formula & space group & case & theory & remark & result & experiment \\
\hline
Br3 Cl3 Cs2 Cu2 & Fmm2 & - & PBEsol & - & formation energy -1.1 eV per atom & - \\
MnP-type iron(III) phosphide & - & - & PBEsol & - & lattice constant a 5.103 Å; lattice constant b 3.008 Å; lattice constant c 5.716 Å; density 6.572 g/cm³; mean distance to the nearest neighbour 2.208 Å & a = 5.197, b = 3.099, c = 5.794 Å (orthorhombic MnP-type, 300 K, Pnma setting, diffraction, on the paper's own axes), density 6.07 g/cm³ (MnP type, 298 K) \\
Ge1 N4 Si2 & P2$_1$/m & uniaxial strain ∥ [010]: -1.6% & PBEsol & doubtful & energy relative to the unstrained cell 4.160 meV/atom & - \\
Al3 As2 P1 & P3m1 & uniaxial strain ∥ [11-20]: -3% & PBE0 & - & calculated smallest direct gap 3.386 eV & - \\
Se4 Sn1 Ta1 & P-3m1 & - & PBE & - & density of states within about 0.2 eV of the Fermi level 0.341 states/eV per atom & - \\
Al1 O3 Ti1 & R3c & - & PBEsol & - & formation energy -3.0 eV per atom & - \\
InAlO3 & R3m & -3% biaxial strain in the (11-20) plane & MACE-MPA-0 (machine-learned potential) & - & energy relative to the unstrained cell 17.77 meV/atom; mean in-plane stress, positive in tension -8.367 GPa & - \\
TiMoS5 & Pmn21 & - & PBEsol & doubtful: the cell's symmetry or starting geometry may have kept it from a lower structure & density of states within about 0.4 eV of the Fermi level 0.466 states/eV per atom & - \\
S1 Se1 Zr1 & P-3m1 & - & rev-vdW-DF2 & - & density of states within about 0.4 eV of the Fermi level 0.397 states/eV per atom & - \\
Al2AsP & P-4m2 & - & LDA & - & static dielectric constant 11 & - \\
Hf1 Se4 Zr1 & P2$_1$/m & uniaxial strain ∥ [100]: -3% & HSE06@PBE & - & calculated band gap 1.5 eV & - \\
N5 Nb1 Ti3 Zr1 & I4mm & - & PW91 & - & density of states within about 0.2 eV of the Fermi level 0.407 states/eV per atom & - \\